First-principles data

1. Mg2HgZn3S6 in P3m1: DFT-PBEsol lattice constant a 3.907 Å, c-axis length 19.34 Å
2. PtAu in R-3m: DFT-r2SCAN lattice constant a 2.829 Å, c-axis length 14.14 Å
3. vacancy-ordered double perovskite Rb2SnCl6 in Fm-3m: DFT-PBEsol lattice constant a 10.10 Å, crystal density 3.237 g/cc, average nearest-neighbor distance 2.699 Å, mean Rb–neighbor distance (12 nearest neighbors) 3.572 Å; vs measured: a = 10.14 Å (powder X-ray diffraction)
4. CsNaSe in F-43m: DFT-r2SCAN lattice constant a 7.867 Å, crystal density 3.204 g/cc, average nearest-neighbor distance 3.406 Å, mean Cs–neighbor distance (4 nearest neighbors) 3.406 Å